[PBEsol] Fe2PBr (R3m): magnetic moment = 0.8 μ_B/atom
[r2SCAN] CdBr2, sheet, +1.5% biaxial strain in its plane: wavenumber of the lowest-lying optical phonon at the Brillouin zone centre (negative if imaginary) = 74.69 cm^-1
[PBE] zinc-blende ZnS (remark: without LO-TO splitting): highest phonon wavenumber at q = 0 (without LO–TO splitting) = 280 cm^-1; vs experimental value: highest zone-centre phonon = 277 cm⁻¹ (Raman scattering at room temperature)
[PBE] Ga3Al3As5P (P3m1): ρ = 4.154 g/cm3, mean NN distance = 2.456 Å, lattice parameter a = 4.021 Å, lattice constant c = 19.86 Å, ⟨dNN⟩ (As site, 4-fold coordination) = 2.477 Å
[TPSS] HfTaTi2O8 (Cmmm) (remark: doubtful): average DOS within approximately ±0.4 eV of the Fermi level = 0.312 states/eV per atom, spin polarization near the Fermi level = 67.65 %
[PBE] Co3PtGeSi3 (R3): lattice parameter a = 6.463 Å, lattice constant c = 8.094 Å, ρ = 8.995 g/cm3, mean NN distance = 2.382 Å
[Tersoff (force field)] C3Si (P3m1), +3.6% shear strain between [0001] and [1-100]: energy difference ΔE with respect to the unstrained lattice = 7.140 meV atom⁻¹, shear stress σs = 7.199 GPa
[GFN1-xTB (tight binding)] 27R-silicon carbide, -2.4% biaxial strain in the (0001) plane: hole conductivity effective mass (directional harmonic mean) = 1.098 m_e; vs experimental value: unstrained SiC (phase not stated): hole mass = 1 m_e
[PET-OMat-S (machine-learned potential)] Al4PAs2Sb (Pmm2), on the lattice of Ga4PAs2Sb (remark: without LO-TO splitting): highest phonon wavenumber at q = 0 (without LO–TO splitting) = 402 cm^-1
[RPBE] GeSnO4 (P-42_1m): effective mass of electrons = 0.20 m_e
[PBE] AgCrS2 (R3m), spins ferromagnetic: largest local magnetic moment (spin contribution) = 3.151 μ_B; vs experimental value: AgCrS2 (R3m): ordered moment = 2.66 μB (for Cr, at 1.5 K, by neutron diffraction, on a powder)
[vdW-DF-cx] SnGeO2 (P4/nmm): average volume per atom = 16 Å³ per atom
[PBE] Si3C5 (P-43m), -2.25% biaxial strain in the (001) plane, other dimensions held: energy difference ΔE with respect to the unstrained lattice = 18.14 meV atom⁻¹, average of the two in-plane principal stresses (tension taken as positive) = -14.45 GPa
[PBEsol] Ga6PAs2Sb3 (Pm): ΔHf = -0.2 eV per atom
[CHGNet 0.3.0 (machine-learned potential)] GeSi3C3Sn (Pm), at 5 GPa: average volume per atom = 14 Å³ per atom
[GW (G₀W₀@PBE)] cubic perovskite lanthanum aluminum oxide, +1.6% uniaxial strain along [111], other dimensions held: calculated band gap Eg = 4.7 eV; vs experimental value: unstrained LaAlO3 (R-3c): band gap = 5.6 eV (single crystal, optical measurement)
[PET-OMat-S (machine-learned potential)] TiWRu2 (P4/mmm) (remark: without LO-TO splitting): highest phonon wavenumber at q = 0 (without LO–TO splitting) = 269 cm^-1
[LDA] TaZr2P3 (I4/mmm): calculated band gap Eg = 0.0 eV
[GFN1-xTB (tight binding)] InGaN2 (P-4m2), +3.6% shear strain between [110] and [001]: wavenumber of the lowest-lying optical phonon at the Brillouin zone centre (negative if imaginary) = 103.0 cm^-1
[PET-MAD-S 1.6 (machine-learned potential)] Mg3La (Fm-3m): ΔHf = -0.1 eV per atom; vs experimental value: formation enthalpy = -12.9 kcal/mol (298 K)
[r2SCAN] RhHgPb4 (I422), +0.75% uniaxial strain along [100]: average volume per atom = 26 Å³ per atom
[r2SCAN+D4] CdPSe3 (R-3), -1% biaxial strain in the (0001) plane: calculated lowest direct band-gap energy E_dir = 2.068 eV
[SevenNet-l3i5 (machine-learned potential)] In2Ga3AlAs6 (P3m1): C44 = 24.56 GPa, VRH Poisson's ratio = 0.289, estimated Vickers hardness (empirical correlation) = 4.112 GPa, longitudinal wave velocity of the polycrystalline aggregate = 4.316 km s⁻¹, speed of sound (shear waves, polycrystal) = 2.352 km s⁻¹, elastic Debye temperature θD = 264.6 K
[rigid-ion Morse (force field)] SnGe2SiO8 (Imm2), at 12 GPa: average volume per atom = 9 Å³ per atom